First-principles data

Re4As6S3 [R3m], +1% uniaxial strain along [11-20]
functional: DFT-PBEsol
atomic volume: 19 Å³/atom

ReSTe [R3m, rhombohedral]
functional: DFT (LDA)
atomic volume: 20 Å³/atom
expt.: ReSTe (F-43m): volume = 21.19 Å³/atom (diffraction)

HfKLaO6Ti [Pmm2, orthorhombic], (100) biaxial strain, ε = +1.2%
functional: MACE-MPA-0 (machine-learned potential)
atomic volume: 14 Å³/atom

BiIn2SbTe4 [C2/m, monoclinic]
functional: DFT-PBEsol
atomic volume: 31 Å³/atom

Pt3Cd [Pm-3m]
functional: MACE-MPA-0 (machine-learned potential)
atomic volume: 16 Å³/atom

NiPdSi2 [P4mm, tetragonal]
functional: PET-OMat-S (machine-learned potential)
atomic volume: 13 Å³/atom

InSnTe2 [P4/mmm, tetragonal], (001) biaxial strain, ε = +0.5%
functional: DFT-PBEsol
atomic volume: 30 Å³/atom

La2FeScO6 [R-3], -3% uniaxial strain along [0001]
functional: DFT-PBE
remark: doubtful: the run may have ended in a false, metastable or unconverged electronic or spin state
atomic volume: 12 Å³/atom

ordered In0.5Ga0.5P0.5As0.5 [P3m1, trigonal], (0001) biaxial strain, ε = -2.4%
functional: GFN1-xTB (tight binding)
atomic volume: 24 Å³/atom

CuAu-type BiLi
functional: LAK
atomic volume: 26 Å³/atom

AuCuSn2 [P3m1]
functional: optB88-vdW
atomic volume: 22 Å³/atom

Hg6SSe2Te3 [P3m1, trigonal]
functional: PET-OMat-S (machine-learned potential)
atomic volume: 33 Å³/atom